Simulation summary

| crystal | space group | system | functional | cell volume per atom [Å³/atom] | measured |
|---|---|---|---|---|---|
| InAg | P2_1/m, No. 11 | - | HISS | 21.0 | - |
| ScYO3 | Imma, No. 74 | - | DFT (r2SCAN) | 12.5 | - |
| Bi3SbSe3Te3 | R3m, No. 160 | - | GFN1-xTB (tight binding) | 27.7 | - |
| rock-salt InP | - | uniaxially strained by -1.5% along [111] | hybrid DFT (HSE06) | 20.5 | unstrained InP (F-43m): volume 25.41 Å³/atom (diffraction) |
| TaLaSr2O6 | C2/m, No. 12 | - | hybrid DFT (HSE06) | 15.1 | - |
| TiIn3N4 | Pm | - | DFT-PBEsol | 14.8 | - |
| RbMgZnBO3Br2 | R3 | - | mBEEF | 24.2 | - |
| CuAgTi2 | P4mm, No. 99 | - | TM | 15.3 | - |